Computed values

According to HSE06, the magnesium cadmium zinc oxide MgCdZn<sub>6</sub>O<sub>8</sub> in Cm, no. 8 has a theoretical widest gap in the density of states around E<sub>F</sub> of 2.516 eV and a theoretical HOMO-LUMO gap of 2.516 eV.
According to HSE06@PBE, the aluminum indium nitride Al<sub>3</sub>InN<sub>4</sub> in P-43m, no. 215 has a theoretical widest gap in the density of states around E<sub>F</sub> of 3.723 eV and a theoretical HOMO-LUMO gap of 3.723 eV.
At the HSE06 level, C at the N position (C<sub>N</sub>) in gallium aluminum nitride GaAl<sub>3</sub>N<sub>4</sub> in P-43m, no. 215 (1 in 16) shows a theoretical widest gap in the density of states around E<sub>F</sub> of 3.271 eV, a theoretical HOMO-LUMO gap of 0.000 eV, a net spin magnetisation per cell of 1 μB and a maximum site-projected spin moment of 0.291 μB. In experiments on Al0.75Ga0.25N (alloy, wurtzite, P63mc), the band gap is 5.25 eV (film, 300 K, deep-UV photoluminescence).
According to LDA, C at the N position (C<sub>N</sub>) (site 2 of 4) in scandium aluminum indium nitride Sc<sub>2</sub>AlInN<sub>4</sub> in Pmm2, no. 25 (1 in 16) has a theoretical widest gap in the density of states around E<sub>F</sub> of 0.809 eV and a theoretical HOMO-LUMO gap of 0.000 eV.
According to GFN1-xTB (tight binding), W3MoSSe7 in P3m1 has a theoretical widest gap in the density of states around E<sub>F</sub> of 1.026 eV and a theoretical HOMO-LUMO gap of 1.026 eV.
At the r2SCAN level, a neutral vacancy on the Cs sublattice (V<sub>Cs</sub>) in cesium silver bismuth fluoride Cs<sub>2</sub>AgBiF<sub>6</sub> in Fm-3m, no. 225 (30-atom cell) shows a theoretical widest gap in the density of states around E<sub>F</sub> of 3.359 eV and a theoretical HOMO-LUMO gap of 0.000 eV.
At the PBEsol level, a neutral Hg-on-Zn antisite (site 2 of 3) in Hg2Zn3S5 in Cm (30-atom cell) shows a theoretical widest gap in the density of states around E<sub>F</sub> of 0.283 eV and a theoretical HOMO-LUMO gap of 0.283 eV.
At the LDA level, YSc3O6 in R3 shows a theoretical widest gap in the density of states around E<sub>F</sub> of 4.187 eV and a theoretical HOMO-LUMO gap of 4.187 eV.
At the PBEsol level, Cs2MgZnF6 in Fm-3m shows a theoretical widest gap in the density of states around E<sub>F</sub> of 5.405 eV and a theoretical HOMO-LUMO gap of 5.405 eV.
According to r2SCAN, Ta at the W position (Ta<sub>W</sub>) in a sheet of WCu<sub>2</sub>P<sub>2</sub>Cl<sub>2</sub> (1 in 4) has a theoretical widest gap in the density of states around E<sub>F</sub> of 0.477 eV and a theoretical HOMO-LUMO gap of 0.423 eV.
At the r²SCANh level, a neutral vacancy on the O sublattice (V<sub>O</sub>) (next to 1 Ti) in lead zirconium titanium oxide Pb<sub>3</sub>ZrTi<sub>2</sub>O<sub>9</sub> in Cmm2, no. 35 (30-atom cell) shows a theoretical widest gap in the density of states around E<sub>F</sub> of 1.640 eV and a theoretical HOMO-LUMO gap of 1.490 eV.
According to HSE06, Cs<sub>2</sub>GeCl<sub>6</sub> in Fm-3m, no. 225 (remark: doubtful) has a theoretical widest gap in the density of states around E<sub>F</sub> of 3.524 eV.
According to HSE06@PBE, Li3AsO4 in Pmn21 has a theoretical widest gap in the density of states around E<sub>F</sub> of 6.485 eV and a theoretical HOMO-LUMO gap of 6.485 eV.
According to PBEsol, Bi at the Hf position (Bi<sub>Hf</sub>) (4-fold site) in SnHf<sub>2</sub>SiO<sub>8</sub> in I-4m2, no. 119 (1 in 4) has a theoretical widest gap in the density of states around E<sub>F</sub> of 1.755 eV and a theoretical HOMO-LUMO gap of 0.000 eV.
At the PBE0@PBE level, a neutral vacancy on the Te sublattice (V<sub>Te</sub>) in wurtzite ZnTe in P6<sub>3</sub>mc, no. 186 (36-atom cell) shows a theoretical widest gap in the density of states around E<sub>F</sub> of 3.150 eV and a theoretical HOMO-LUMO gap of 3.150 eV. When ZnTe (P63mc) is measured, the band gap is 2.3 eV (nanostructure, micro-photoluminescence of single nanowires at room temperature).
At the r2SCAN level, a two-dimensional (2D) nanosheet of MoW<sub>2</sub>S<sub>3</sub>Se<sub>3</sub> shows a theoretical widest gap in the density of states around E<sub>F</sub> of 1.719 eV and a theoretical HOMO-LUMO gap of 1.719 eV.
At the PBEsol0 level, a neutral vacancy on the Pb sublattice (V<sub>Pb</sub>) (next to 6 Te) in MgPb<sub>3</sub>Se<sub>2</sub>Te<sub>2</sub> in R-3m, no. 166 (32-atom cell) shows a theoretical widest gap in the density of states around E<sub>F</sub> of 0.889 eV and a theoretical HOMO-LUMO gap of 0.482 eV.
According to PBEsol+D3(BJ), Be substituting for Al in Ga3AlAsP2Sb in Aem2 (1 in 4) has a theoretical widest gap in the density of states around E<sub>F</sub> of 0.327 eV and a theoretical HOMO-LUMO gap of 0.000 eV.
At the vdW-DF-cx level, a neutral H interstitial in AgInI4 in P2/m (24-atom cell) shows a theoretical widest gap in the density of states around E<sub>F</sub> of 1.341 eV and a theoretical HOMO-LUMO gap of 0.000 eV.
According to r2SCAN, Zn at the Li position (Zn<sub>Li</sub>) in lithium strontium titanium hydride LiSrTiH<sub>6</sub> in F-43m, no. 216 (1 in 4) (remark: doubtful) has a theoretical widest gap in the density of states around E<sub>F</sub> of 1.548 eV.
At the r2SCAN level, vanadium at the Mo position (site 1 of 3) in MoSTe in Cm, no. 8 (1 in 9) shows a theoretical widest gap in the density of states around E<sub>F</sub> of 0.646 eV and a theoretical HOMO-LUMO gap of 0.000 eV.
According to B3LYP, the indium gallium aluminum nitride InGa<sub>2</sub>Al<sub>2</sub>N<sub>5</sub> in R3m, no. 160 has a theoretical widest gap in the density of states around E<sub>F</sub> of 2.639 eV and a theoretical HOMO-LUMO gap of 2.639 eV.
At the HSE03 level, SnSi5N8 in Pm shows a theoretical widest gap in the density of states around E<sub>F</sub> of 4.270 eV and a theoretical HOMO-LUMO gap of 4.270 eV.
At the HSE06@PBE level, a neutral vacancy on the S sublattice (V<sub>S</sub>) (site 1 of 6) in cadmium zinc sulfide CdZn<sub>5</sub>S<sub>6</sub> in P3m1, no. 156 (36-atom cell) shows a theoretical widest gap in the density of states around E<sub>F</sub> of 2.354 eV and a theoretical HOMO-LUMO gap of 2.354 eV.
According to HSE06, a two-dimensional (2D) nanosheet of Mo<sub>4</sub>Se<sub>7</sub>S has a theoretical widest gap in the density of states around E<sub>F</sub> of 2.139 eV and a theoretical HOMO-LUMO gap of 2.139 eV.
At the mBJ level, Ga substituting for Ge in Ge3Si3N8 in R3 (1 in 6) shows a theoretical widest gap in the density of states around E<sub>F</sub> of 3.499 eV and a theoretical HOMO-LUMO gap of 0.117 eV.
At the HSE06 level, TiMg<sub>2</sub>GeO<sub>6</sub> in R3, no. 146 shows a theoretical widest gap in the density of states around E<sub>F</sub> of 4.829 eV and a theoretical HOMO-LUMO gap of 4.829 eV.
At the HSE06@PBE level, a neutral vacancy on the O sublattice (V<sub>O</sub>) (next to 1 Ge and 2 Sn) in SnGeO<sub>4</sub> in Pnc2, no. 30 (24-atom cell) shows a theoretical widest gap in the density of states around E<sub>F</sub> of 1.939 eV and a theoretical HOMO-LUMO gap of 1.939 eV.
At the PBE level, Se at the I position (Se<sub>I</sub>) in a sheet of Sb<sub>2</sub>S<sub>2</sub>BrI (16.7% Se) shows a theoretical widest gap in the density of states around E<sub>F</sub> of 1.601 eV and a theoretical HOMO-LUMO gap of 0.105 eV.
According to PBE, a neutral Zn vacancy (site 2 of 3) in CdZn3Te4 in P3m1 (32-atom cell) has a theoretical widest gap in the density of states around E<sub>F</sub> of 1.119 eV and a theoretical HOMO-LUMO gap of 0.000 eV.
At the r2SCAN level, Cl at the S position (Cl<sub>S</sub>) (site 1 of 6) in mercury zinc sulfide HgZnS<sub>2</sub> in P3m1, no. 156 (1 in 18) shows a theoretical widest gap in the density of states around E<sub>F</sub> of 0.532 eV and a theoretical HOMO-LUMO gap of 0.000 eV.
At the revPBE level, the indium aluminum nitride InAlN<sub>2</sub> in P3m1, no. 156 shows a theoretical widest gap in the density of states around E<sub>F</sub> of 1.124 eV and a theoretical HOMO-LUMO gap of 1.124 eV. Measurements on Al0.5In0.5N (alloy, wurtzite, P63mc) find an optical gap of 2.56 eV (film, sputtered on sapphire, degenerate n-type 10^20-10^21 cm-3, Burstein-Moss shifted).